Simulation summary

ScCu2N2Cl [P-6m2], (11-20) surface, 9.5 Å film
functional: DFT (PBEsol)
work function: 4.70 eV

AlIn2P2As [P3m1, no. 156], (11-20) surface, 4.2-Å-thick slab
functional: HSE06@PBE
valence band maximum below the vacuum level: 5.91 eV

Ni2YB2C [I4/mmm, no. 139]
functional: PBE+SOC
near-Fermi-level density of states (DOS, window half-width ≈ 0.4 eV): 0.394 states/eV per atom

ZrN [P63/mmc, no. 194], (10-10) surface, 8.3-Å-thick slab
functional: DFT (PBE)
specific surface energy: 2.02 J m⁻²

NbSb3O10 [Cm, no. 8]
functional: SevenNet-0 (machine-learned potential)
V/N: 14.5 Å3/atom

Ge3Si [P63mc, no. 186], (10-10) surface, H-terminated 3.4 Å slab
functional: hybrid DFT (HSE06)
calculated direct band gap: 2.580 eV

WMoN2 [P3m1], neutral N vacancy (site 2 of 4), 32-atom cell, from the pure elements
functional: DFT (PBEsol)
remark: doubtful: it includes the strain energy of another functional's geometry
defect formation enthalpy ΔHf: 2.25 eV

Fe3Ni2 [C2/m], (110) surface, 7.5 Å film
functional: DFT (PBE)
near-Fermi-level density of states (DOS, window half-width ≈ 0.2 eV): 1.081 states/eV per atom
spin polarization around the Fermi energy: -67.67 %
largest on-site spin moment: 2.983 μ_B

rhombohedral GeSe
functional: DFT (PBE)
calculated E_gap: 0.44 eV
expt.: GeSe (Pnma): band gap = 1.0 eV (single crystal, optical absorption)

SnSiGe2 [P1, no. 1]
functional: DFT (r2SCAN)
calculated largest gap near EF: 0.403 eV
calculated electronic gap between occupied and empty levels: 0.403 eV

α-PbO2-type SnO2 [Pbcn, no. 60]
functional: SevenNet-0 (machine-learned potential)
V/N: 12.4 Å3/atom
expt.: SnO2 (P42/mnm): volume = 11.91 Å³/atom (diffraction)

Mo2SeTe3 [P3m1], As substituting for Se, 1 in 4
functional: PET-OMat-S (machine-learned potential)
remark: doubtful: it includes the strain energy of another functional's geometry
substitution energy: 1.10 eV